compound  space group  system  method  remark  result  lab value
WN (tungsten mononitride)  #139  under biaxial strain of +1.2% in the (001) plane  DFT-PBE  -  volume 12 Å³/atom  unstrained WN (P-6m2): volume 10.23 Å³/atom (diffraction)
LiLaMo2O8  I-4  -  DFT-PBE  doubtful  electron effective mass m* 3.78 m_e  -
Pb3HfNb2O9  #65  +3% [010] uniaxial strain  DFT-PBE  -  volume 14 Å³/atom  -
Cu3O4  Fd-3m  on the lattice of Co3O4  AM05  -  magnetic moment 0.0 μB/atom  -
InGaS2  -  2D sheet, uniaxial ΔL/L_0 = +3% along the in-plane direction orthogonal to a shortest lattice vector  PBE0@PBE  doubtful  EA 3.7 eV  -
zinc-blende tin carbide  -  -  DFT-PBE  -  volume 17 Å³/atom  -
In2ScAlO4  #164  -  DFT (r2SCAN)  doubtful  C44 47.14 GPa; Poisson's ratio ν_H in the Hill approximation 0.276; polycrystalline longitudinal elastic wave velocity v_l 6.384 km s⁻¹; isotropic aggregate V_S 3.550 km s⁻¹; elastic Debye temperature θ_D 500.4 K  -
In2Ga5P7  #160  under biaxial strain of +0.75% in the (0001) plane  PET-OMat-S (machine-learned potential)  -  strain energy E_s 1.167 meV/atom; average in-plane stress (tensile positive) 1.105 GPa  -
t-hafnia  -  +0.8% [100] uniaxial strain  DFT-PBEsol  -  volume 11 Å³/atom  unstrained HfO2 (P21/c): volume 11.53 Å³/atom (diffraction)
Al2CS  #160  +2% strain along [11-20], no Poisson relaxation  DFT-PBE  -  strain energy E_s 4.225 meV/atom; uniaxial tensile stress (negative in compression) 4.169 GPa  -
beta-Ag2Te  P21/c  -  revPBE  doubtful  N(E) within ~0.4 eV of E_F 0.070 states/eV per atom  -
CoTa2  #225  -  RPBE  -  N(E) within ~0.2 eV of E_F 1.120 states/eV per atom; mean carrier speed at the Fermi energy 3.340 10⁵ m/s; spin polarisation near the Fermi level 22.25 %; maximum site-projected spin moment 0.593 μB  -
MgZnSi2O6  #8  +2% [010] uniaxial strain  DFT-PBEsol  -  distance from silicon to the furthest atom in its first coordination sphere 1.714 Å; mean transverse strain ε_trans -0.652 %  -
InBNP  #187  -  DFT (LDA)  -  N(E) within ~0.2 eV of E_F 0.859 states/eV per atom  -
Al4P2AsSb  Amm2  -  DFT-PBE  -  formation energy per atom -0.4 eV atom⁻¹  -
Mg2CdZnO4  #166  -  RPBE  -  C33 247.1 GPa; C44 51.51 GPa; Poisson's ratio ν_H in the Hill approximation 0.287; polycrystalline longitudinal elastic wave velocity v_l 6.192 km s⁻¹; isotropic aggregate V_S 3.382 km s⁻¹; elastic Debye temperature θ_D 502.6 K  -
Mo4S5Se3  #156  -  PBE+D3(BJ)  -  formation energy per atom -0.9 eV atom⁻¹  -
In2GaAlO6  #187  under biaxial strain of +1% in the (0001) plane  GW (G0W0 from PBE)  -  calculated band gap 3.3 eV  -
MnPTe3  -  2D sheet  PET-OMat-S (machine-learned potential)  -  average in-plane Young's modulus of the sheet 34.95 N/m  -
SmO  Fm-3m  at 12 GPa  DFT (r2SCAN)  -  calculated band gap 0.0 eV  -
c-sodium thioantimonate  -  -  AM05  doubtful  electron effective mass m* 0.79 m_e  -
LiScCoH5  #129  under biaxial strain of +1.5% in the (001) plane  WC  doubtful: the gap is so narrow that the bands may be crossed or inverted  calculated E_g (direct) 0.114 eV  -
BaMnO3 (barium manganite)  #160  -  PBE+U  -  volume 13 Å³/atom  BaMnO3 (P63/mmc): volume 13.03 Å³/atom (diffraction)
Ba2ZrTiO6  #123  -  rigid-ion Morse (force field)  -  volume 14 Å³/atom  -
CdSn3S4  P4mm  at 6 GPa  rev-vdW-DF2  -  calculated band gap 0.0 eV  -
Ga3AlO6  Cm  +2% uniaxial strain along [010]  DFT-PBEsol  doubtful  reciprocal of the direction-averaged inverse hole effective mass 4.591 m_e  -
sphene (calcium titanium silicate)  #15  under biaxial strain of +4.5% in the (100) plane  PBE0  -  calculated band gap 5.1 eV  -
NaBH4 (sodium tetrahydroborate)  #137  initial space group P-421c  DFT-PBEsol  -  static k value 7  -
LiAuTa2O6  #146  -  r2SCAN0  -  calculated E_g (direct) 3.865 eV  -
MgNbC2  #123  -  DFT-PBEsol  -  N(E) within ~0.2 eV of E_F 0.478 states/eV per atom; mean carrier speed at the Fermi energy 4.679 10⁵ m/s  -
Hf3Ti5N8  #10  -  PET-OMat-S (machine-learned potential)  -  volume 10 Å³/atom  -
ScAlN2  #156  under biaxial strain of +3% in the (0001) plane  PET-OMAD-S (machine-learned potential)  -  strain energy E_s 9.391 meV/atom; average in-plane stress (tensile positive) 2.425 GPa  -